{"formula": "Ga2Al5N7", "sg": "Imm2, #44", "xc": "DFT-r2SCAN", "energy of formation [eV/atom]": -1.33}
{"formula": "post-perovskite calcium iridate", "xc": "optB88-vdW", "remark": "doubtful", "volume [Å³/atom]": 11.5, "measured": "volume = 11.31 Å³/atom (293 K, diffraction)"}
{"formula": "Zn5S2SeTe2", "sg": "R3m, #160", "xc": "DFT-r2SCAN", "theoretical widest gap near the Fermi level [eV]": 0.854, "theoretical gap between filled and empty levels [eV]": 0.854}
{"formula": "TiClI2", "sg": "Ama2, #40", "case": "neutral missing chlorine atom (v_Cl), calculated in a cell of 32 atoms", "xc": "rVV10", "density of states within about 0.4 eV of the Fermi level [states/eV per atom]": 0.849, "spin polarisation near the Fermi level [%]": 24.25, "net spin moment of the cell [μB]": 1.651, "largest spin moment on one atom [μB]": 0.292}